Computed values

When Au1 Ga6 La1 (space group P4/mmm, #123) (biaxially strained by +2% in the (100) plane, cell otherwise fixed) is calculated with LDA, the N(E) within ~0.2 eV of EF is 0.293 states/eV per atom.
We ran mBJ on Ge1 Hf2 O8 Pb1 (space group Cmm2, #35) and found that its electron band mass is 0.49 m₀.
We ran MACE-MPA-0 (machine-learned potential) on Ge1 Mo2 Si3 (space group Cm, #8) and found that its formation enthalpy is -0.41 eV atom⁻¹.
We ran PBEsol on Ba1 Ga3 Sr2 (space group P-1, #2) and found that its incompressibility is 23 GPa.
When OsOI2 (space group Immm) is calculated with HISS+SOC, the calculated Eg is 0.00 eV.
When Ni4 Pd1 Sc1 (space group F-43m, #216) is calculated with HSE06, the calculated Eg is 0.00 eV.
When SrMgCu2Ga2 (space group P-3m1) (on the lattice of SrMgAu2Ga2) is calculated with PBEsol, the bulk resistivity × MFP, c direction is 44.97 10⁻¹⁶ Ω m².
We ran r²SCAN on Ir1 P1 Sb1 (space group P21/c, #14) (ε_biax = -1.5% in the (001) plane) (remark: doubtful) and found that its static εr is 24.1.
We ran B1WC on K4 S1 Se1 (space group P4/mmm, #123) and found that its calculated Eg is 3.20 eV.
When Mo1 Re2 S4 Se2 (space group P-6m2, #187) is calculated with PBEsol+DMFT, the highest long-lived on-site d-electron moment in the paramagnetic (PM) phase is 0.057 Bohr magnetons, the max. instantaneous d moment is 1.768 Bohr magnetons and the QP mass enhancement is 1.004.
When Al2 B1 N3 (space group Cc, #9) (ε_biax = -1% in the (100) plane) is calculated with PBE0-1/3, the calculated Eg is 5.59 eV.
We ran HSE06 on V2Ga3 (space group C2/m) and found that its calculated Eg is 0.00 eV.
We ran r2SCAN+D3(BJ) on Mo2 S2 Se1 Te1 (space group P1, #1) and found that its unit-cell edge length a is 3.293 angstrom, its unit-cell parameter b is 5.690 angstrom, its unit cell dimension c is 6.729 angstrom, its ρ is 6.347 g/cm^3, its mean nearest-neighbour distance is 2.478 angstrom and its average bond length from Mo to its 6 closest atoms is 2.515 angstrom.
We ran r²SCAN on Ge1 S4 Sn1 (space group Pc, #7) and found that its static εr is 8.6.
We ran SevenNet-0 (machine-learned potential) on Ag1 Cu1 Ga1 (space group P-6m2, #187) and found that its GH is 12.43 GPa, its modulus of elasticity (Hill average) is 35.66 GPa, its C11 is 131.6 GPa, its C12 is 100.4 GPa, its C13 is 73.76 GPa and its C33 is 91.93 GPa.
We ran PBEsol on Ruddlesden–Popper Sr3Ti2O7 (space group I4/mmm, #139) (remark: without LO-TO splitting) and found that its highest phonon wavenumber at q = 0 (without LO–TO splitting) is 683 cm-1.
We ran r²SCAN on S5 Sn4 (space group I4/m, #87) (biaxially strained by +2.4% in the (110) plane, cell otherwise fixed) and found that its min. optical phonon freq. at Γ (imag. as negative) is -61.35 cm-1.
We ran r²SCAN on SrLaLiSSe2 (space group Cmcm) and found that its static εr is 14.6.
When cadmium orthosilicate (space group I-42d, #122) is calculated with HSE06, the calculated lowest direct bandgap is 3.287 eV.
When Al4 As3 Ga1 N2 (space group R3m, #160) is calculated with LDA, the N(E) within ~0.2 eV of EF is 0.059 states/eV per atom.
We ran r²SCAN on Na1 Se1 Te1 Y1 (space group I212121, #24) (ε_biax = +0.8% in the (001) plane) and found that its static εr is 10.4.
We ran HSE06 on Heusler Co2MnGa (space group Fm-3m) (+2% biaxial strain in the (111) plane, other dimensions held) (remark: doubtful) and found that its energy relative to the unstrained structure is 9.124 meV atom⁻¹ and its average in-plane stress (tensile positive) is 5.142 GPa.
We ran PBEsol on La2Ni4AsPN2 (space group Amm2) and found that its formation enthalpy is -0.89 eV atom⁻¹.
We ran rVV10 on Ga2 Se3 Te1 Tl2 (space group R3m, #160) (ε_biax = +2.4% in the (0001) plane) and found that its min. optical phonon freq. at Γ (imag. as negative) is 17.51 cm-1.
We ran SevenNet-l3i5 (machine-learned potential) on Cr1 Ni2 (space group P63/mmc, #194) (at the lattice parameters of CrRh2) (remark: without LO-TO splitting) and found that its highest phonon wavenumber at q = 0 (without LO–TO splitting) is 330 cm-1.
We ran r²SCAN on Ba2 Br1 H3 (space group P-3m1, #164) and found that its unit-cell edge length a is 4.457 angstrom, its unit cell dimension c is 7.623 angstrom, its ρ is 4.528 g/cm^3, its mean nearest-neighbour distance is 2.777 angstrom and its average bond length from Ba to its 7 closest atoms is 2.769 angstrom. Experiment gives Ba2 Br1 H3 (P-3m1) a = 4.449 Å (single crystal, single-crystal X-ray diffraction).
When Cl1 Cs1 F2 (space group C2/m, #12) is calculated with PBEsol, the GH is 3.02 GPa, the modulus of elasticity (Hill average) is 8.27 GPa, the ν_VRH is 0.369, the longitudinal acoustic velocity (polycrystalline average) is 2.187 km s⁻¹ and the shear sound speed (polycrystalline) is 0.996 km s⁻¹.
We ran PET-OMat-S+D3(BJ) (machine-learned potential) on Ag2 Br5 Cl1 Na4 (space group Cmmm, #65) and found that its GH is 13.03 GPa, its modulus of elasticity (Hill average) is 33.99 GPa, its maximum zone-centre vibrational frequency of the computational cell is 200.7 cm-1, its formation energy referenced to the I4/mmm phases of Na2AgCl3 and Na2AgBr3 is 9.797 meV atom⁻¹, its ν_VRH is 0.305 and its longitudinal acoustic velocity (polycrystalline average) is 3.310 km s⁻¹.
We ran r²SCAN on Al1 B1 Bi2 Ca2 O8 (space group Cm, #8) and found that its average high-frequency dielectric constant is 4.006 and its polarization-averaged long-wavelength refractive index is 2.002.
When Mo1 Pd1 Zr2 (space group Fm-3m, #225) is calculated with PBEsol (remark: doubtful), the average band velocity magnitude at EF is 4.098 10⁵ m/s.
When Ba2 Br3 H3 O3 Sr1 (space group R3, #146) (+2% uniaxial strain parallel to [11-20]) is calculated with r²SCAN (remark: without LO-TO splitting), the highest phonon wavenumber at q = 0 (without LO–TO splitting) is 3735 cm-1.
We ran PET-OMAD-S (machine-learned potential) on Ge2 Rh2 Sc1 (space group I4/mmm, #139) and found that its volume per atom is 16.3 Å^3/atom.